DFT results

Within DFT (r2SCAN), Ir1 K3 O4 (I4/mmm, tetragonal) is found to have a bulk modulus of 42 GPa.
The (102) surface of Sc5Co2Ir (I4/mcm) was studied in DFT (r2SCAN), where its adsorption energy of H by r2SCAN equals -1.11 eV, its adsorption energy of CH3 by r2SCAN equals -0.39 eV and its adsorption energy of H less that of CH3 by r2SCAN equals -0.72 eV.
BaIrO3 (C2/c) was studied in DFT (r2SCAN), where its density equals 9.15 g/cm³, its energy above competing phases equals 36 meV/atom, its cohesive energy equals 5.33 eV/atom and its states at Fermi level equals 0.40 per eV per atom. In the lab, BaIrO3 (C2/c) shows a density of 9.17 g/cm³ (6H, crystallographic density).
CaCdGa (Pnma) was studied in r2SCAN+rVV10, where its formation energy equals -0.47 eV per atom.
Within r2SCAN+rVV10, a (011) slab of Ge1 Mn5 Si2 (Amm2, orthorhombic) is found to have a surface energy of 1.94 J/m².
τ-Co₂₀Al₃B₆ was studied in DFT (r2SCAN), where its formation energy equals -0.20 eV per atom.
A neutral vacant Ca site in Br3 Ca1 Tl1 (Cmcm, orthorhombic) (Ca-rich chemical potentials) was studied in r2SCAN+rVV10, where its formation energy equals 8.64 eV.
He1 Si12 Ti6 (C222, orthorhombic) (nonmagnetic calculation) was studied in DFT (r2SCAN), where its formation energy equals -0.23 eV per atom.
Co1 O3 Sr1 (Cmcm, orthorhombic) was studied in DFT (r2SCAN) (remark: the magnetic order is undecided), where its magnetic moment equals 0.20 μB per atom. In the lab, Co1 O3 Sr1 (cubic perovskite, Pm-3m) shows a saturation moment per atom of 0.5 μB.
sulvanite-type Cu₃TaTe₄ was studied in hybrid DFT (HSE06), where its complexity factor of the holes in HSE06 equals 1.9, its hole mass in HSE06, in the lightest direction equals 0.46 mₑ, its hole mass in HSE06, in the heaviest direction equals 0.46 mₑ, its least vertical distance from the holes' band to the next, near its edge, in HSE06 equals 0.00 eV, its assured complexity factor of the holes in HSE06 equals 1.9 and its assured density-of-states mass of the holes in HSE06 equals 0.70 mₑ.
Within DFT (r2SCAN), a (11-20) slab of Bi3 Sb1 Te6 (R3m, rhombohedral) is found to have a surface energy of 0.42 J/m².
Within DFT (r2SCAN), C1 Sb1 Ti3 (Cmcm, orthorhombic) is found to have a shear modulus of 74 GPa and a Young's modulus of 189 GPa.